Simulation summary

r2SCAN+rVV10 predicts that BaAc7Sb5Te2Se [P4/mmm] has a V/N of 38.0 Å³ per atom.

r²SCAN gives monoclinic Bi₁₅Ni₂₇S₁₆ [Pm, no. 6] a V/N of 17.8 Å³ per atom.

r2SCAN+rVV10 gives tetragonal TcPb₁₅O₁₆ [P4mm, no. 99] a V/N of 19.8 Å³ per atom.

r²SCAN predicts that monoclinic Be₂CuPt [P2₁, no. 4] has a V/N of 10.9 Å³ per atom.

r2SCAN+rVV10 predicts that trigonal Sn₃HgCa₂As₂Se₂ [P3̄m1, no. 164] has a V/N of 27.4 Å³ per atom.

optB86b-vdW gives LiMgN [Pnma] a V/N of 10.4 Å³ per atom.

r²SCAN gives NaBiO3 [Pnma] a V/N of 12.9 Å³ per atom. Measurements on NaBiO3 (R-3) find a volume of 14.30 Å³/atom (diffraction).

HSEsol gives tetragonal Ga₇Hg₁₆Ag₈GdS₃₂ [P4̄2m, no. 111] a V/N of 23.4 Å³ per atom.

r2SCAN+rVV10 gives Cs2PtGe3 [P63/mcm] (no spin) a V/N of 32.3 Å³ per atom.

r²SCAN gives SrPd2Ge2 [I4/mmm] a V/N of 19.9 Å³ per atom.

r2SCAN+rVV10 predicts that MgSbTe2I [R-3m] has a V/N of 32.4 Å³ per atom.

r²SCAN predicts that tetragonal Be₂PtNi [P4/mmm, no. 123] has a V/N of 10.1 Å³ per atom.

HSE06 predicts that cubic AgCsGeF₆ [F4̄3m, no. 216] has a V/N of 18.5 Å³ per atom.

HSE06+D3 predicts that trigonal Ti₁₃P₂S₂₇ [P3, no. 143] has a V/N of 17.8 Å³ per atom.

r²SCAN gives trigonal HfAl₂Ga₃La₃O₁₄ [P321, no. 150] a V/N of 13.2 Å³ per atom.

r²SCAN predicts that orthorhombic HgAgZr [Pnma, no. 62] has a V/N of 20.2 Å³ per atom.

r²SCAN gives orthorhombic OsCa₁₅O₁₆ [Cmmm, no. 65] a V/N of 13.4 Å³ per atom.

r2SCAN+rVV10 predicts that orthorhombic CoHfP [Pnma, no. 62] has a V/N of 13.3 Å³ per atom.

r²SCAN gives Li2CN2 [I4/mmm] a V/N of 11.6 Å³ per atom. Experimentally, it has a volume of 11.78 Å³/atom (diffraction).

r2SCAN+D4 gives BiRhTe [P3m1] a V/N of 24.5 Å³ per atom.

r²SCAN gives tetragonal VAl₂O₄ [P4₁22, no. 91] a V/N of 9.5 Å³ per atom.

r2SCAN+rVV10 predicts that trigonal MoTaTeF₁₅ [P3̄, no. 147] has a V/N of 14.5 Å³ per atom.

r²SCAN gives ScGa7N8 [Cm] a V/N of 11.7 Å³ per atom.

r²SCAN predicts that monoclinic TaLu₄C₄ [C2/m, no. 12] has a V/N of 15.2 Å³ per atom.